## monoclinic Hf2Se3 (space group C2/m, No. 12)
mBEEF results
formation energy per atom: -1.25 eV atom⁻¹

## trigonal SnZrPtSe6 (space group P-31m, No. 162)
PET-MAD-S 1.6 (machine-learned potential) results
remark: doubtful: it includes the strain energy of another functional's geometry
configurational energy (P312 ordering taken as zero): -53.39 meV/atom

## tetragonal Pd5VSi (space group P4/mmm, No. 123), in the TiPd5Si lattice
PBEsol results
density of states within about 0.2 eV of the Fermi energy: 0.671 states/eV per atom
spin polarization around the Fermi energy: 84.43 %
GH: 78.66 GPa
Hill Young's modulus EH: 207.0 GPa
elastic modulus C11: 270.6 GPa
elastic modulus C12: 153.5 GPa

## orthorhombic AlGa2As3 (space group Cmc21, No. 36), -1% uniaxial deformation along [100]
PBEsol results
strain energy Es: 0.814 meV/atom
stress along the uniaxial loading direction (positive for tension): -1.116 GPa

## orthorhombic SnHg2SiP4 (space group Fmm2, No. 42)
PET-MAD-S 1.6+D3(BJ) (machine-learned potential) results
average volume per atom: 22.8 Å³ per atom

## hexagonal W3TaSe8 (space group P-6m2, No. 187)
LDA results
density of states within about 0.4 eV of the Fermi energy: 0.202 states/eV per atom

## MoW3S8 (space group Imm2), -0.5% uniaxial strain along [100]
r²SCAN+D3(BJ) results
directional harmonic mean hole mass ⟨1/mh*⟩⁻¹: 0.677 mₑ
strain energy Es: 0.368 meV/atom
stress along the uniaxial loading direction (positive for tension): -1.212 GPa

## monoclinic Hg2Mg2Se3S (space group Pm, No. 6)
Hartree-Fock results
computed minimum direct band gap: 7.584 eV

## tetragonal FeLu2O4 (space group I4/mmm, No. 139)
SevenNet-l3i5 (machine-learned potential) results
min. optical phonon freq. at Γ (imag. as negative): -170.3 cm⁻¹

## tetragonal Cu7Ni (space group I4/mmm, No. 139)
SG4 results
elastic modulus C33: 215.3 GPa
elastic modulus C44: 101.3 GPa
Poisson's ratio from the Hill-averaged bulk and shear moduli: 0.335
vL (polycrystal): 5.272 km/s
S-wave velocity of the polycrystalline material: 2.629 km/s
elastic Debye temperature θD: 392.2 K

## CaLa2Se3 (space group P-3m1)
vdW-DF3-opt2 results
formation energy per atom: -2.04 eV atom⁻¹

## chalcopyrite GaCuSe2
HSE06 results
a-axis lattice constant: 5.645 Å
unit-cell parameter c: 11.11 Å
theoretical density: 5.464 g cm⁻³
average nearest-neighbour interatomic distance: 2.429 Å
shortest bond length from Ga to its first coordination sphere: 2.427 Å
longest Ga bond length in the first coordination shell: 2.427 Å
observed: a = 5.618 Å, density 5.56 g/cm³ (chalcopyrite)

## cubic Al6Mg2N (space group Fm-3m, No. 225)
PBEsol results
density of states within about 0.2 eV of the Fermi energy: 0.506 states/eV per atom

## monoclinic ZnCu2SiSSe3 (space group Cc, No. 9)
HSE06 results
computed Eg: 1.70 eV

## orthorhombic Ti5Pt6W (space group Cmmm, No. 65)
r²SCAN+D3(BJ) results
formation energy per atom: -0.88 eV atom⁻¹

## rhombohedral Hf4Ca3SrSb8 (space group R-3m, No. 166)
PBEsol results
average volume per atom: 27.4 Å³ per atom

## CO2-III (space group Cmce), at 2 GPa
r²SCAN+D3(BJ) results
directional harmonic mean hole mass ⟨1/mh*⟩⁻¹: 2.383 mₑ

## NbRhNi2 (space group P4/mmm)
LDA results
remark: doubtful: it includes the strain energy of another functional's geometry
formation energy per atom: -0.39 eV atom⁻¹

## hexagonal Ni6HfGe6 (space group P6/mmm, No. 191)
MACE-MPA-0 (machine-learned potential) results
GH: 71.33 GPa
Hill Young's modulus EH: 184.8 GPa
elastic modulus C11: 236.1 GPa
elastic modulus C12: 99.88 GPa
elastic modulus C13: 89.43 GPa
elastic modulus C33: 336.6 GPa

## cubic PbFeBa2O6 (space group Fm-3m, No. 225), at 12 GPa
PET-OMat-S (machine-learned potential) results
remark: not the ground state
average volume per atom: 13.4 Å³ per atom

## trigonal Cu2Mg2Sr3As4 (space group P-3m1, No. 164)
BEEF-vdW results
directional harmonic mean hole mass ⟨1/mh*⟩⁻¹: 0.091 mₑ

## rhombohedral Cr2VTi2N5 (space group R3m, No. 160)
r2SCAN results
remark: doubtful: it includes the strain energy of another functional's geometry
formation energy per atom: -1.33 eV atom⁻¹

## CH8N4O4S (space group P-1)
r²SCAN+D3(BJ) results
average volume per atom: 8.6 Å³ per atom

## monoclinic C6Br4O6Ru2 (space group C2/m, No. 12), shear strain of +2.4% between the [100] and [010] directions
rVV10 results
remark: doubtful
conduction-band effective mass: 3.28 mₑ

## tetragonal In2AuTi3 (space group P4/mmm, No. 123)
SOGGA results
bulk modulus: 124 GPa

## orthorhombic LiPd3La4 (space group Pmm2, No. 25)
PET-OMAD-S (machine-learned potential) results
average volume per atom: 25.2 Å³ per atom

## orthorhombic CFN (space group Pmmn, No. 59)
PBEsol+D3(BJ) results
computed Eg: 6.58 eV

## monoclinic Mo4N3 (space group C2/m, No. 12)
r2SCAN results
formation energy per atom: -0.41 eV atom⁻¹

## tetragonal Li2Co5Fe (space group I4/mmm, No. 139)
PBEsol results
density of states within about 0.2 eV of the Fermi energy: 0.940 states/eV per atom
spin polarization around the Fermi energy: -62.54 %
largest atomic spin magnetic moment: 2.497 μB

## tetragonal Pt4Sr2Si3 (space group I-4m2, No. 119), -1% isotropic strain within the (100) plane
r²SCAN-L results
reflectance (589 nm): 49.09 %
real part of the complex refractive index at 589 nm: 2.462
k at 589 nm: 2.713
real part of the complex refractive index at 193 nm: 1.440
k at 193 nm: 1.509

## rhombohedral SnPb3SeTe3 (space group R3m, No. 160)
PBEsol results
average volume per atom: 31.5 Å³ per atom

## orthorhombic CoWTi4 (space group Cmmm, No. 65)
EAM (force field) results
bulk modulus: 143 GPa